{"formula": "MgV2O6", "sg": "C2/c", "xc": "r2SCAN+U", "formation enthalpy [eV per atom]": -2.50, "expt.": "MgV2O6 (C2/m): formation enthalpy -2200 kJ/mol (298 K, Kubaschewski's thermochemical tables)"}
{"formula": "sillimanite (Al2SiO5)", "xc": "r2SCAN meta-GGA", "formation enthalpy [eV per atom]": -3.20, "expt.": "formation enthalpy -2586.1 kJ/mol (sillimanite, 298.15 K)"}
{"formula": "Na5Al(PO4)2F2", "sg": "P-3", "xc": "r2SCAN meta-GGA", "formation enthalpy [eV per atom]": -2.72}
{"formula": "PtGeS", "sg": "Pmn21", "xc": "r2SCAN+rVV10", "formation enthalpy [eV per atom]": -0.65}
{"formula": "Sn3TeSe2", "sg": "Pnma", "xc": "r2SCAN+rVV10", "formation enthalpy [eV per atom]": -0.40}
{"formula": "PdO2", "sg": "Pnma", "xc": "r2SCAN+rVV10", "formation enthalpy [eV per atom]": -0.49}
{"formula": "Li2AlC", "sg": "R3m", "case": "no spin", "xc": "r2SCAN meta-GGA", "formation enthalpy [eV per atom]": 0.01}
{"formula": "maricite NaFePO4", "xc": "r2SCAN+U", "formation enthalpy [eV per atom]": -2.31}
{"formula": "rutile (TiO2)", "xc": "r2SCAN meta-GGA", "formation enthalpy [eV per atom]": -3.31, "expt.": "formation enthalpy -944.75 kJ/mol (rutile, 298.15 K, oxygen combustion calorimetry)"}
{"formula": "ZnInGaAs2S", "sg": "Cm", "xc": "r2SCAN meta-GGA", "formation enthalpy [eV per atom]": -0.54}
{"formula": "Sr3Pb2Ti6SnO18", "sg": "Amm2", "xc": "SCAN", "formation enthalpy [eV per atom]": -3.00}
{"formula": "AcTa2O6", "sg": "P4/mmm", "xc": "optB88-vdW", "formation enthalpy [eV per atom]": -3.30}
{"formula": "Zn2SiSe4", "sg": "P-42m", "xc": "r2SCAN+rVV10", "formation enthalpy [eV per atom]": -0.66}
{"formula": "Zn4Al4Sb3AsTe4", "sg": "Pm", "xc": "r2SCAN+rVV10", "formation enthalpy [eV per atom]": -0.41}
{"formula": "SiPO3N", "sg": "P1", "xc": "r2SCAN meta-GGA", "formation enthalpy [eV per atom]": -2.10}
{"formula": "CuMoO2", "sg": "R-3m", "xc": "r2SCAN+U", "formation enthalpy [eV per atom]": -1.43}
{"formula": "PdSeS", "sg": "Pca21", "xc": "r2SCAN+rVV10", "formation enthalpy [eV per atom]": -0.32}
{"formula": "Lu4NiN3", "sg": "P4mm", "xc": "DFT-LDA", "formation enthalpy [eV per atom]": -1.69}
{"formula": "Na2PbNiO4", "sg": "C2/m", "xc": "r2SCAN+U", "formation enthalpy [eV per atom]": -1.46}
{"formula": "WMoO6", "sg": "P-1", "xc": "r2SCAN meta-GGA", "formation enthalpy [eV per atom]": -2.19}
{"formula": "Nb6GaGe", "sg": "Pm-3", "xc": "r2SCAN meta-GGA", "formation enthalpy [eV per atom]": -0.28}
{"formula": "monoclinic Cr3Te4", "xc": "r2SCAN meta-GGA", "formation enthalpy [eV per atom]": -0.47}
{"formula": "YCoC", "sg": "P42/mmc", "xc": "r2SCAN meta-GGA", "formation enthalpy [eV per atom]": -0.37}
{"formula": "GeNb9O9Cl20F", "sg": "Cm", "xc": "r2SCAN+D4", "formation enthalpy [eV per atom]": -2.05}